DFT results

| Formula | Space group | System | experiment | Theory | Result |
|---|---|---|---|---|---|
| ordered Hf0.5Zr0.5I4 | P2 | - | - | PET-MAD-S 1.6+D3(BJ) (machine-learned potential) | lowest optical phonon at the zone centre (negative if imaginary) 28.45 cm⁻¹ |
| ordered Hf0.2Zr0.6Ti0.2N | Cm | - | - | PET-MAD-S 1.6 (machine-learned potential) | lowest optical phonon at the zone centre (negative if imaginary) 118.9 cm⁻¹ |
| cubic diamond (C) | - | +5.4% shear strain between [110] and [001] | unstrained C (diamond, Fd-3m): electronic permittivity 5.5 (table mostly at 300 K), refractive index 2.42 (at 514.5 nm) | PBEsol | lowest optical phonon at the zone centre (negative if imaginary) 1239 cm⁻¹; mean electronic relative permittivity 5.890; long-wavelength refractive index (mean over directions) 2.427 |
| L10 GaTi | - | - | - | r2SCAN | lowest optical phonon at the zone centre (negative if imaginary) 200.0 cm⁻¹ |
| WNbTaSi6 | P2 | - | - | PET-OMat-S (machine-learned potential) | lowest optical phonon at the zone centre (negative if imaginary) 131.1 cm⁻¹ |
| InCuSe2 | P-4m2 | +2% biaxial strain in the (001) plane, other dimensions held | - | WC | lowest optical phonon at the zone centre (negative if imaginary) 54.10 cm⁻¹ |
| Cu3IrTi4 | P4/mmm | - | - | RPBE | lowest optical phonon at the zone centre (negative if imaginary) -47.04 cm⁻¹ |
| rhombohedral AsI3 | R-3 | on the lattice of SbI3 | unstrained AsI3 (R-3): electronic permittivity 3.9 (along c), refractive index 2.59 (at 589 nm, greatest principal value) | PBE+D3(BJ) | lowest optical phonon at the zone centre (negative if imaginary) 35.03 cm⁻¹; mean electronic relative permittivity 7.141; long-wavelength refractive index (mean over directions) 2.672; birefringence (extraordinary less ordinary index) -0.471 |
| spinel Y2CdS4 | Fd-3m | -1.5% biaxial strain in the (001) plane | - | PBEsol | lowest optical phonon at the zone centre (negative if imaginary) 49.34 cm⁻¹ |
| AlInCdO4 | R3m | -1.5% uniaxial strain along [0001], other dimensions held | - | MACE-MPA-0 (machine-learned potential) | lowest optical phonon at the zone centre (negative if imaginary) 71.20 cm⁻¹ |
| TiCuRbN2 | P-4m2 | - | - | PBEsol | lowest optical phonon at the zone centre (negative if imaginary) 66.52 cm⁻¹ |
| ordered CdS0.5Te0.5 | P3m1 | +1.5% biaxial strain in the (0001) plane | - | PBEsol | lowest optical phonon at the zone centre (negative if imaginary) 30.53 cm⁻¹ |
| Pd2CoFe9 | P4/mmm | - | - | EAM (force field) | lowest optical phonon at the zone centre (negative if imaginary) 104.6 cm⁻¹ |
| Al2Ga3InN6 | P-4m2 | -0.75% biaxial strain in the (110) plane | - | PET-OMat-S (machine-learned potential) | lowest optical phonon at the zone centre (negative if imaginary) 92.80 cm⁻¹ |
| TaS2 | - | 2D slab, +0.75% biaxial strain in its plane | - | PET-OMat-S (machine-learned potential) | lowest optical phonon at the zone centre (negative if imaginary) 194.2 cm⁻¹ |
| vacancy-ordered double perovskite Cs2TeI6 | - | +1.2% shear strain between [110] and [001] | - | PBEsol | lowest optical phonon at the zone centre (negative if imaginary) 10.85 cm⁻¹; mean electronic relative permittivity 5.941; long-wavelength refractive index (mean over directions) 2.437 |
| ZnSr2N2 | I4/mmm | +1% biaxial strain in the (001) plane | - | PBEsol | lowest optical phonon at the zone centre (negative if imaginary) 110.3 cm⁻¹ |
| ordered Hf0.25Zr0.75O2 | C222 | - | - | MACE-MPA-0 (machine-learned potential) | lowest optical phonon at the zone centre (negative if imaginary) 103.7 cm⁻¹ |
| hexagonal La2O3 | P-3m1 | +1.5% uniaxial strain along [1-100] | - | PBEsol | lowest optical phonon at the zone centre (negative if imaginary) 103.3 cm⁻¹ |
| AlCu4Co3 | P3m1 | - | - | EAM (force field) | lowest optical phonon at the zone centre (negative if imaginary) 33.34 cm⁻¹ |
| Ni3Pt2Co3 | Pm | - | - | SevenNet-0 (machine-learned potential) | lowest optical phonon at the zone centre (negative if imaginary) 64.88 cm⁻¹ |
| Pb2ZnCuO6 | R3 | - | - | MACE-MPA-0 (machine-learned potential) | lowest optical phonon at the zone centre (negative if imaginary) 93.88 cm⁻¹ |
| YSc2N3 | Immm | - | - | MACE-MPA-0 (machine-learned potential) | lowest optical phonon at the zone centre (negative if imaginary) 178.1 cm⁻¹ |
| ordered Na0.8Li0.2Br | I4/mmm | -0.5% uniaxial strain along [001] | - | PBE | lowest optical phonon at the zone centre (negative if imaginary) -103.2 cm⁻¹; mean electronic relative permittivity 2.919 |
| ordered Sn0.375Ge0.375Si0.25 | Pmm2 | - | - | PBEsol | lowest optical phonon at the zone centre (negative if imaginary) 39.64 cm⁻¹ |
| KIF2 | R-3m | - | - | PBEsol | lowest optical phonon at the zone centre (negative if imaginary) -30.89 cm⁻¹ |
| AgEuO2 | R-3m | - | - | SevenNet-l3i5 (machine-learned potential) | lowest optical phonon at the zone centre (negative if imaginary) 83.80 cm⁻¹ |
| RuNbN2 | P4/mmm | - | - | SevenNet-l3i5 (machine-learned potential) | lowest optical phonon at the zone centre (negative if imaginary) -238.0 cm⁻¹ |
| Sn2NaTlI6 | P4/mmm | - | - | PET-MAD-S 1.6 (machine-learned potential) | lowest optical phonon at the zone centre (negative if imaginary) -87.28 cm⁻¹ |
| SnPdNi2 | Fm-3m | - | - | PBE | lowest optical phonon at the zone centre (negative if imaginary) 146.4 cm⁻¹ |
| AlW6Si | Pm-3 | - | - | SevenNet-l3i5 (machine-learned potential) | lowest optical phonon at the zone centre (negative if imaginary) 89.60 cm⁻¹ |
| TaWCo6 | P-6m2 | - | - | LDA | lowest optical phonon at the zone centre (negative if imaginary) 116.6 cm⁻¹ |